GGA-PBE gives intermetallic FeCo9 (space group Amm2) (-3% uniaxial strain along [010]) an a-axis length of 4.080 Å, a unit cell dimension b of 2.422 Å, a c lattice constant of 21.92 Å, a calculated density of 8.991 g cm⁻³, a ⟨dNN⟩ of 2.422 Å and a shortest bond length from Fe to its first coordination sphere of 2.422 Å.

GGA-PBE gives niobium vanadium nitride (Nb5VN3) (space group Cm) (-1.5% biaxial strain in the (001) plane) a volume per atom of 12.8 Å³/atom.

PET-OMat-S (machine-learned potential) gives magnesium manganese iron oxide (Mg2MnFeO6) (space group P4/mmm) (remark: without LO-TO splitting) an ω_max(Γ) of 715 cm^-1.

PET-OMAD-S (machine-learned potential) predicts that fluorite-type CoSi2 (space group Fm-3m) (remark: without LO-TO splitting) has an ω_max(Γ) of 340 cm^-1.

GGA-PBE predicts that Ga2AlBAs4 (space group P3m1) (-4.5% uniaxial strain along [1-100]) has a theoretical E_gap of 0.00 eV.

DFT-LDA predicts that platinum manganese antimonide (PtMnSb) (space group I-4m2) (remark: not the ground state) has a volume per atom of 18.9 Å³/atom. Experiment gives PtMnSb (F-43m) a volume of 19.81 Å³/atom (diffraction).

GGA-PBEsol predicts that LuNiBi (space group F-43m) (on the lattice of LuNiSb) has a ⟨dNN⟩ of 2.674 Å and a ⟨d⟩ from the Bi site to its 4 NNs of 2.674 Å.

GGA-PBE predicts that GaAlBN3 (space group P3m1) has an electron effective mass of 0.36 m_e.

GGA-PBEsol gives intermetallic CaSrHg2 (space group Fm-3m) a calculated density of 7.763 g cm⁻³, a ⟨dNN⟩ of 3.324 Å, an a-axis length of 7.678 Å and a ⟨d⟩ from the Ca site to its 8 NNs of 3.324 Å.

GGA-PBEsol gives AlZrTaC3 (space group C2/m) an electronic density of states near the Fermi level (within about 0.4 eV) of 0.220 states/eV per atom.

r2SCAN meta-GGA gives rubidium cadmium bromide (RbCdBr3) (space group P63mc) an electron effective mass of 0.34 m_e.

MACE-MPA-0 (machine-learned potential) predicts that intermetallic Fe2PtNi (space group Cmmm) (-3% biaxial strain in the (010) plane) has a volume per atom of 12.6 Å³/atom.